V2NbMoTe8 (space group Pmm2), neutral V vacancy (site 2 of 2), 24-atom cell by r²SCAN+rVV10 => density of states within about 0.4 eV of the Fermi level 0.545 states/eV per atom, spin polarisation near the Fermi level 25.75 %, largest spin moment on one atom 1.093 μB
CoSbTe (space group No. 14) by r2SCAN => volume 20.9 Å³ per atom
CaAg$_{2}$In$_{5}$ (space group No. 71), point defect Cu$_{\mathrm{Ag}}$, 1 in 6 by PBEsol => density of states within about 0.4 eV of the Fermi level 0.315 states/eV per atom
Ta$_{3}$Te$_{2}$ (space group No. 139), two-dimensional crystal, 1 layer by HSE06+D3(BJ) => density of states within about 0.2 eV of the Fermi level 0.396 states/eV per atom
ScIn$_{2}$GaN$_{4}$ (space group No. 8), point defect Zr$_{\mathrm{Sc}}$, 1 in 4 by HSE06 => calculated widest gap near the Fermi level 1.926 eV, calculated gap between filled and empty levels 0.000 eV
CaNi$_{2}$O$_{5}$ (space group No. 59) by r2SCAN => volume 12.8 Å³ per atom
MgZnHg$_{2}$SeTe$_{3}$ (space group No. 25) by PBEsol => transverse speed of sound in a polycrystal 1.559 km/s, elastic Debye temperature 166.2 K
C15 NbCr$_{2}$ (space group No. 227), point defect Pd$_{\mathrm{Cr}}$, 1 in 16 by HSE06 (remark: doubtful: it includes the strain energy of another functional's geometry) => substitution energy -0.50 eV
RbBrCl$_{2}$ (space group No. 166) by GW (G0W0@PBEsol) => calculated widest gap near the Fermi level 4.906 eV, calculated gap between filled and empty levels 4.906 eV
D022 VPt$_{3}$ (space group No. 139), point defect Ir$_{\mathrm{V}}$, 1 in 8 by SevenNet-l3i5 (machine-learned potential) => substitution energy 1.75 eV
YPo (space group Fm-3m) by r2SCAN => lattice constant a 6.337 Å, density 7.776 g/cm³, mean distance to the nearest neighbour 3.168 Å, mean distance from Po to its 6 nearest neighbours 3.168 Å [experiment: a = 6.251 Å (X-ray diffraction)]
Cr$_{3}$W$_{3}$Pt$_{2}$ (space group No. 155) by optB86b-vdW (remark: doubtful: it includes the strain energy of another functional's geometry) => energy of mixing from Cr3Pt and W3Pt in the Pm-3n structure -7.480 meV/atom
MnIr5Sn6 (space group P-62m), close pair by LDA => density of states within about 0.4 eV of the Fermi level 0.564 states/eV per atom, spin polarisation near the Fermi level -19.90 %, net spin moment of the cell 6.269 μB, largest spin moment on one atom 3.236 μB
Mg3YCu3 (space group P63/m), (0001) surface, 8.7 Å film by SOGGA => density of states within about 0.2 eV of the Fermi level 0.613 states/eV per atom
NbNi$_{2}$Te$_{2}$Se (space group No. 2) by BEEF-vdW => density of states within about 0.4 eV of the Fermi level 0.597 states/eV per atom
cubic BaFeO3 (space group Pm-3m), As substituting for Fe, 1 in 7 by r2SCAN => density of states within about 0.4 eV of the Fermi level 0.127 states/eV per atom, net spin moment of the cell 25 μB
Mg8SiSn3 (space group Pm-3m), (111) surface, 3.8 Å film by GW (G0W0@r²SCAN) => calculated smallest direct gap 1.222 eV
Nb$_{7}$ReRh$_{8}$ (space group No. 69), close pair by r2SCAN => shortest distance between the two Re atoms 2.587 Å
RaAg$_{2}$SnSe$_{4}$ (space group No. 23) by DD-r²SCANH => calculated widest gap near the Fermi level 1.476 eV, calculated gap between filled and empty levels 1.476 eV
PdZnF$_{6}$ (space group No. 148) by HSE06 => calculated widest gap near the Fermi level 3.812 eV, calculated gap between filled and empty levels 3.812 eV
ditantalum silicide (space group No. 62), (100) slab, 13.4 Å film by HSE12s => calculated band gap 0.00 eV [experiment: bulk Ta2Si (I4/mcm): band gap 0 eV (metallic, no gap)]
D022 vanadium trialuminide (space group No. 139) by PBEsol+DMFT => largest lasting moment of a d shell in the paramagnet 0.152 μB, largest instantaneous moment of a d shell 1.846 μB
Nb$_{2}$W$_{2}$S$_{5}$Te$_{3}$ (space group No. 6) by HSE06+D3(BJ) => density of states within about 0.4 eV of the Fermi level 0.319 states/eV per atom
Ca$_{2}$NiCuSn$_{4}$ (space group No. 38), (010) slab, 6.5 Å film by HSE06 => calculated band gap 0.00 eV
Sc$_{6}$Sn$_{2}$Ge (space group No. 157) by LDA => density of states within about 0.4 eV of the Fermi level 1.363 states/eV per atom
Ca$_{2}$MgAu$_{4}$Ga$_{3}$ (space group No. 115) by HSE03 => density of states within about 0.4 eV of the Fermi level 0.389 states/eV per atom
C15 TaV$_{2}$, point defect Mn$_{\mathrm{V}}$, 1 in 16 by HSE06 => substitution energy 0.53 eV
awaruite (Ni$_{3}$Fe), (311) slab, 4.2 Å film by PBEsol => density of states within about 0.2 eV of the Fermi level 1.051 states/eV per atom, spin polarisation near the Fermi level -68.85 %, largest spin moment on one atom 3.005 μB
ZrHf2SeS5 (space group Cm) by r²SCAN+D3(BJ) => density 5.538 g/cm³, mean distance to the nearest neighbour 2.548 Å, lattice constant a 6.330 Å, lattice constant b 10.97 Å, lattice constant c 5.936 Å, β of the conventional cell 90.08 °
SrYAuSe$_{3}$ (space group No. 63) by CAM-B3LYP => calculated widest gap near the Fermi level 4.834 eV, calculated gap between filled and empty levels 4.834 eV
Pd$_{2}$AgZn (space group No. 123), point defect Ga$_{\mathrm{Zn}}$, 12.5% Ga by r²SCAN+SOC => density of states within about 0.4 eV of the Fermi level 0.242 states/eV per atom
LuCo$_{2}$Ge$_{2}$ (space group No. 139) by vdW-DF-cx => density of states within about 0.2 eV of the Fermi level 0.633 states/eV per atom